{"formula": "pyrite-type TiO2", "xc": "MACE-MPA-0 (machine-learned potential)", "cell volume per atom [Å3/atom]": 10, "measured": "TiO2 (P42/mnm): volume 10.41 Å³/atom (diffraction)"}
{"formula": "alpha-Sn", "sg": "Fd-3m", "xc": "LAK", "cell volume per atom [Å3/atom]": 38, "measured": "volume 34.19 Å³/atom (diffraction)"}
{"formula": "Nb3Sb", "sg": "Pm-3n", "xc": "vdW-DF3-opt2", "cell volume per atom [Å3/atom]": 18, "measured": "volume 18.19 Å³/atom (diffraction)"}
{"formula": "Sn5GeSi3C", "sg": "Cm", "case": "(001) in-plane biaxial strain of -1.5%", "xc": "PBEsol", "cell volume per atom [Å3/atom]": 24}
{"formula": "CuYO2", "sg": "C2/m", "xc": "MACE-MPA-0 (machine-learned potential)", "cell volume per atom [Å3/atom]": 16}
{"formula": "AgAuSb", "sg": "P4/nmm", "xc": "PBEsol", "cell volume per atom [Å3/atom]": 21}
{"formula": "MgHgZn2O4", "sg": "P3m1", "xc": "PBEsol", "cell volume per atom [Å3/atom]": 13}
{"formula": "r-BN", "case": "+2% uniaxial deformation along [11-20]", "xc": "r2SCAN+rVV10", "cell volume per atom [Å3/atom]": 9, "measured": "unstrained BN (F-43m): volume 5.91 Å³/atom (diffraction)"}